Compound & Space group & Case & measured & Method & Remark & Result \\
\hline
cubic antimony & Pm$\bar{3}$m & at p = 6 GPa & - & DFT-LDA & - & Fermi-surface average of v$_F$ 16.75 10⁵ m/s \\
hexagonal VWN$_2$ & P6$_3$/mmc & - & - & PET-OMat-S (machine-learned potential) & - & E$_{form}$ -0.76 eV per atom \\
tetragonal strontium disulfide & I4/mcm & - & - & LDA+SOC & - & calculated minimum direct energy gap 1.758 eV \\
rhombohedral Ag$_3$Cu$_3$Al$_2$ & R$\bar{3}$m & - & - & EAM (force field) & - & cell volume per atom 15.3 Å³/atom \\
HfZrSnS$_6$ & - & 2D sheet & - & HSE06 hybrid DFT & - & calculated bandgap energy 1.55 eV \\
trigonal Zn$_2$PI & P3m1 & - & - & DFT-LDA & - & bulk modulus B 43 GPa \\
rhombohedral ZnAl & R$\bar{3}$m & (0001) biaxial strain, ε = +1% & - & PBE+D3 & - & min. optical phonon freq. at Γ (imag. as negative) 108.5 cm^-1 \\
cubic FeNi & Pm$\bar{3}$m & - & FeNi (alloy, Fm-3m): ordered moment 2.6 μB (for Fe, neutron diffuse scattering) & DFT (PBE) & - & DOS within ~0.2 eV of E$_F$ 1.600 states/eV per atom; spin polarization near the Fermi level -80.97 %; largest local spin magnetic moment μ$_{spin}$ 2.835 Bohr magnetons \\
orthorhombic SnGeO$_4$ & Cmmm & (001) biaxial strain, ε$_∥$ = +2%, ε$_⊥$ = 0 & - & DFT (PBE) & - & calculated minimum direct energy gap 0.301 eV \\
tetragonal Ba$_2$PbSnO$_6$ & P4/mmm & - & - & r2SCAN meta-GGA & doubtful & DOS within ~0.2 eV of E$_F$ 0.031 states/eV per atom \\
zinc blende cadmium sulphide & F$\bar{4}$3m & at p = 4 GPa & CdS (phase not stated) at ambient pressure: electron mass 0.21 m_e (averaged effective mass) & LDA+SOC & - & electron effective mass m* 0.11 m_0 \\
Ge3Si5 & Amm2 & +4.5% biaxial strain in the (001) plane & - & CHGNet 0.3.0 (machine-learned potential) & - & strain energy per atom 13.04 meV per atom; mean in-plane stress σ$_∥$ (positive = tensile) 2.351 GPa \\
monoclinic Li$_6$Hf$_2$O$_7$ & C2/c & ε = +2.4% along [100], all other strain components zero & - & SevenNet-0+D3(BJ) (machine-learned potential) & - & strain energy per atom 3.864 meV per atom; axial stress under uniaxial loading (tensile positive) 4.951 GPa \\
rutile nickel(II) fluoride & P4$_2$/mnm & - & - & LAK & - & magnetization M 0.00 μB/atom \\
monoclinic CdZnW$_2$O$_8$ & P2 & (100) biaxial strain, ε = -0.8% & - & DFT (PBE) & - & strain energy per atom 0.968 meV per atom; mean in-plane stress σ$_∥$ (positive = tensile) -1.476 GPa \\
Ge2ZrTiO6 & R3m & +2.4% uniaxial strain along [0001] & - & optB88-vdW & - & strain energy per atom 2.653 meV per atom; axial stress under uniaxial loading (tensile positive) 2.631 GPa \\
As3SbSe3Te3 & Pm & - & - & PBE+D3(BJ) & - & min. optical phonon freq. at Γ (imag. as negative) 28.46 cm^-1 \\
Ti2MoPt & Fm-3m & - & - & PET-OMat-S (machine-learned potential) & - & cell volume per atom 15.5 Å³/atom \\
spinel Sn3N4 & Fd-3m & - & - & MACE-MPA-0 (machine-learned potential) & - & min. optical phonon freq. at Γ (imag. as negative) 95.41 cm^-1 \\
C2Si3 & C2/m & - & - & r2SCAN meta-GGA & - & E$_{form}$ 0.32 eV per atom \\
Ba3Ti2SnO9 & Cmm2 & - & - & SevenNet-l3i5 (machine-learned potential) & - & bulk modulus B 126 GPa \\
tetragonal In$_5$P$_3$As$_2$ & I$\bar{4}$m2 & - & - & DFT (PBE) & doubtful & C44 35.94 GPa; ν (Hill average) 0.279; Vickers hardness H$_V$ from an empirical formula 4.158 GPa; polycrystalline P-wave velocity 4.282 km s⁻¹; aggregate shear-wave velocity V$_S$ 2.371 km s⁻¹; θ$_D$ from elastic constants 259.9 K \\
trigonal CdMn$_3$Te$_4$ & P$\bar{3}$m1 & at p = 4.5 GPa & - & DFT (PBE) & - & DOS within ~0.2 eV of E$_F$ 0.347 states/eV per atom; spin polarization near the Fermi level 13.18 %; largest local spin magnetic moment μ$_{spin}$ 3.842 Bohr magnetons \\
tetragonal Pb$_2$CGe & P$\bar{4}$m2 & - & - & r2SCAN meta-GGA & - & cell volume per atom 25.3 Å³/atom \\
tetragonal Na$_2$Mg$_2$CS & P4mm & - & - & AM05 & - & harmonic mean of the directional hole effective masses 0.956 m_0 \\
tetragonal YAlN$_2$ & P4/mmm & - & - & DFT-LDA & without LO-TO splitting & highest phonon wavenumber at q = 0 (without LO–TO splitting) 630 cm^-1 \\
CsPbCl2Br & P4/mmm & - & - & DFT (PBE) & - & θ$_D$ from elastic constants 143.4 K \\
monoclinic SnSSe & Cm & - & - & PBEsol+D3 & doubtful: it includes the strain energy of another functional's geometry & configurational energy relative to the ordered Cm structure containing 50% unlike pairs 4.728 meV per atom \\
tetragonal cupric oxide & P4$_2$/mmc & (001) biaxial strain, ε = +1.5% & - & PBEsol+D3(BJ) & - & DOS within ~0.2 eV of E$_F$ 0.546 states/eV per atom; Fermi-surface average of v$_F$ 3.061 10⁵ m/s \\
cubic perovskite calcium titanate & - & - & CaTiO3 (orthorhombic perovskite, Pnma): smallest direct gap 3.5 eV (Gamma-Gamma, approximate) & vdW-DF & - & calculated minimum direct energy gap 2.344 eV \\
cubic aluminum antimonide & F$\bar{4}$3m & - & volume 28.86 Å³/atom (diffraction) & BLYP & - & cell volume per atom 31.7 Å³/atom \\
tetragonal TaNbCN & P4/mmm & uniaxial [001] strain of +4.5% & - & r2SCAN meta-GGA & - & DOS within ~0.2 eV of E$_F$ 0.382 states/eV per atom; Fermi-surface average of v$_F$ 8.430 10⁵ m/s; strain energy per atom 36.62 meV per atom; axial stress under uniaxial loading (tensile positive) 22.47 GPa \\